First-principles data

La₃Zn₁₁ (space group Immm), (100) surface by r²SCAN+rVV10 → work function 3.85 eV
Cu₁₆Cd₇CoO₃₂ (space group C2) by r²SCAN+U → atomic volume 10.5 Å³ per atom
SrCu₉Si₄ (space group I4/mcm) by r2SCAN → calculated band gap 0.00 eV
Cd3ZnS4 (space group P-43m), neutral S vacancy, S-rich by HSE06 → defect formation energy 2.85 eV
Ca4LaO(BO3)3 (space group Cm) by r2SCAN → atomic volume 12.9 Å³ per atom; vs experimental value: volume 13.01 Å³/atom (diffraction)
Sc₃AsS (space group Pnma), (013) surface by r2SCAN → r2SCAN E_ads(H₂O, molecular) -1.22 eV
Zr₅Te₄ (space group I4/m), (210) surface by r2SCAN → work function 3.51 eV
wurtz-stannite Li₂CdSnS₄ by the study of doping limits (r²SCAN, against HSE06's band edges) → n-type doping limit below the conduction band minimum 0.58 eV, VBM-referenced Fermi energy at the hole-doping limit 1.01 eV
Pd₂PbBi (space group Cm) by r2SCAN → calculated density 12.34 g/cm³, formation energy with respect to competing phases 15 meV atom⁻¹, cohesion energy 3.60 eV atom⁻¹, DOS at the Fermi level 0.34 per eV per atom
alpha-SrSiO3 (space group C2/c), interstitial He by r2SCAN → binding energy Eb of one inserted He atom -0.20 eV, excess volume of the cell with one added He atom over the pristine cell 1.8 Å3, ΔM_tot of the cell on adding one He atom 0.00 μB
MnGa₇Ta₈F₄₈ (space group P1) by r2SCAN (remark: the magnetic order is undecided) → net spin moment 0.09 μB per atom
Hf₅MnRu₄ (space group P4/mmm) by r2SCAN → rigidity modulus 100 GPa, tensile modulus 257 GPa
MgCdZn₂Se₄ (space group I4̄) by HSE06 → enthalpy of formation -0.97 eV atom⁻¹
ZrPd6Bi (space group P4/mmm), (113) surface by r²SCAN+rVV10 → surface energy σ 1.64 J m-2
Al₃₁BN₃₂ (space group P4̄3m) by r2SCAN → net spin moment 0.00 μB per atom
KZnAs (space group P6₃/mmc), (0001) surface by r²SCAN+rVV10 → E_vac − E_VBM 1.05 eV
NaPF₆ (space group Fm3̄m) by r²SCAN+rVV10 → atomic volume 14.2 Å³ per atom; vs experimental value: volume 13.79 Å³/atom (diffraction)
CuAuGa₂Te₂Se₂ (space group C2), (110) surface by r²SCAN+rVV10 → surface energy σ 0.35 J m-2
Ba2MgTi3O9 (space group P4/mmm) by r²SCAN+rVV10 → interband spacing to the next-higher band at the electron band edge 0.05 eV, closest approach in energy of the top valence band to the next lower band around the VBM 0.00 eV, smallest principal effective mass of holes 2.11 m_e, highest hole effective mass in any crystal direction 2.39 m_e, depth of the highest opposite-spin valence state below the valence band maximum 0.00 eV, vertical energy spacing from the valence band edge to the next band below 0.11 eV
Mg3(AsO4)2 (space group Cmce) by r²SCAN+U → rigidity modulus 79 GPa, tensile modulus 196 GPa
sinoite (Si₂ON₂) by r2SCAN → compression modulus 136 GPa
V₃GeN (space group Cmcm), (130) surface by r2SCAN → surface energy σ 1.40 J m-2
tetragonal Zr₂Fe, (101) surface by r2SCAN → work function 3.57 eV
α-Bi₂Te₃, neutral Te monovacancy, Te-rich by r²SCAN+rVV10 → defect formation energy 1.81 eV